{"formula": "HgK2GeSe4", "sg": "I-42m", "xc": "PET-OMAD-S (machine-learned potential)", "average volume per atom [A^3/atom]": 26.9}
{"formula": "intermetallic TiCrRu5Ir", "sg": "Amm2", "xc": "HSE06 hybrid DFT", "average volume per atom [A^3/atom]": 13.4}
{"formula": "PbGe3 (lead germanide)", "sg": "I-42d", "xc": "PET-OMAD-S (machine-learned potential)", "average volume per atom [A^3/atom]": 26.9}
{"formula": "Al3AgAs2Se2", "sg": "P-4m2", "xc": "r2SCAN meta-GGA", "average volume per atom [A^3/atom]": 23.8}
{"formula": "aluminum tantalate", "sg": "F-43m", "xc": "r2SCAN meta-GGA", "calculated lowest direct band-gap energy E_dir [eV]": 5.532}
{"formula": "cubic FeVSb", "case": "ε_[001] = +1.5%, uniaxial", "xc": "r2SCAN meta-GGA", "average volume per atom [A^3/atom]": 16.0}
{"formula": "RhTeS2", "sg": "C2/m", "case": "+0.8% biaxial strain parallel to (001)", "xc": "r2SCAN meta-GGA", "d_max from Rh to its first coordination shell [angstrom]": 2.385, "(001) out-of-plane strain [%]": -0.362}
{"formula": "Lu3As2Bi", "sg": "P-3m1", "xc": "DFT (PBEsol)", "ΔH_f [eV/atom]": -1.21}
{"formula": "SrCuGe (strontium copper germanide)", "sg": "P6_3/mmc", "xc": "r2SCAN+D3(BJ)-ATM", "density of electronic states g(E) within roughly 0.2 eV on either side of the Fermi level [states/eV per atom]": 0.733}
{"formula": "HgZnAu2Cs2Te4", "sg": "C222", "xc": "evGW0@PBEsol", "calculated energy band gap [eV]": 1.91}
{"formula": "ICl", "sg": "Cmcm", "xc": "RS-DDH+SOC", "calculated lowest direct band-gap energy E_dir [eV]": 3.423}
{"formula": "intermetallic Hf2TiZr6Ag3", "sg": "Cmmm", "case": "(001) plane strained biaxially by +3%, remaining dimensions unchanged", "xc": "SevenNet-l3i5 (machine-learned potential)", "elastic strain energy [meV/atom]": 20.77, "⟨σ_∥⟩ (tension positive) [GPa]": 4.881}
{"formula": "LiCaCl3", "sg": "R3c", "xc": "SevenNet-0 (machine-learned potential)", "C44 [GPa]": 8.67, "Hill-averaged Poisson ratio": 0.271, "longitudinal wave velocity of the polycrystalline aggregate [km/s]": 3.882, "polycrystalline transverse sound velocity [km/s]": 2.176, "Debye characteristic temperature from elastic data [K]": 249.5}
{"formula": "VPt", "sg": "P4/mmm", "case": "-2% biaxial strain in the (001) plane", "xc": "HSE12s+SOC", "wavenumber of the lowest-lying optical phonon at the Brillouin zone centre (negative if imaginary) [cm-1]": 183.5}
{"formula": "Ga4Sn", "sg": "C2/m", "xc": "DFT (PBEsol)", "average volume per atom [A^3/atom]": 20.7}
{"formula": "Al4BiSb3 (aluminum bismuth antimonide)", "sg": "I4mm", "xc": "rVV10", "B_0 [GPa]": 26}
{"formula": "VSrNO2", "sg": "Ima2", "xc": "r2SCAN meta-GGA", "calculated energy band gap [eV]": 0.00}
{"formula": "AgLiTe (silver lithium telluride)", "sg": "Pnma", "xc": "DFT (PBEsol)", "remark": "doubtful", "harmonic average of the effective mass of holes over crystal directions [m_e]": 0.372}
{"formula": "Ti4ZnInN2", "sg": "P-6m2", "xc": "MACE-MPA-0 (machine-learned potential)", "remark": "without LO-TO splitting", "highest optical phonon frequency at Γ [cm-1]": 499}
{"formula": "intermetallic PdAuAgIn", "sg": "Pmmm", "xc": "DFT (PBEsol)", "B_0 [GPa]": 141}
{"formula": "monoclinic Cu2SiS3", "sg": "Cc", "xc": "PBEsol+D3(BJ)", "calculated energy band gap [eV]": 1.20, "measured": "band gap 2.56 eV (powder)"}
{"formula": "Al4PAs3", "sg": "Pmm2", "case": "ε_[001] = -4.5%, uniaxial", "xc": "DFT (PBEsol)", "average volume per atom [A^3/atom]": 22.0}
{"formula": "In2BiO2 (indium bismuth oxide)", "sg": "Fmmm", "xc": "r2SCAN+rVV10", "average volume per atom [A^3/atom]": 18.7}
{"formula": "Zn3MgS2Te2", "sg": "R3m", "xc": "OFR2", "calculated energy band gap [eV]": 0.68}
{"formula": "intermetallic TiPt2Ga", "sg": "P6_3/mmc", "xc": "SevenNet-l3i5 (machine-learned potential)", "remark": "without LO-TO splitting", "highest optical phonon frequency at Γ [cm-1]": 217}
{"formula": "HgCd3Te4 (mercury cadmium telluride)", "sg": "Amm2", "xc": "DFT (PBEsol)", "average volume per atom [A^3/atom]": 34.3}
{"formula": "copper(III) fluoride", "sg": "C2/m", "case": "-2.4% biaxial strain parallel to (001)", "xc": "LDA+U", "net magnetization [Bohr magnetons per atom]": 0.50}
{"formula": "NbTiGeC", "sg": "P-3m1", "xc": "DFT (PBEsol)", "C33 [GPa]": 303.1, "C44 [GPa]": 145.5, "Hill-averaged Poisson ratio": 0.255, "longitudinal wave velocity of the polycrystalline aggregate [km/s]": 6.904, "polycrystalline transverse sound velocity [km/s]": 3.959, "Debye characteristic temperature from elastic data [K]": 549.0}
{"formula": "rock-salt tin arsenide", "xc": "PET-OMAD-S (machine-learned potential)", "B_0 [GPa]": 69}
{"formula": "cadmium germanium arsenide", "sg": "C2", "xc": "HSE06 hybrid DFT", "average volume per atom [A^3/atom]": 25.4}
{"formula": "NiAs-type titanium monosulfide", "xc": "HISS", "mean carrier speed at the Fermi energy [10⁵ m/s]": 3.278}
{"formula": "GdPd2In", "sg": "Immm", "xc": "DFT (PBEsol)", "lattice constant a [angstrom]": 4.751, "cell parameter along the b axis [angstrom]": 4.752, "lattice parameter c [angstrom]": 6.751, "density [g cm⁻³]": 10.57, "mean nearest-neighbour distance [angstrom]": 2.913, "avg. distance from Pd to its 8 NNs [angstrom]": 2.914}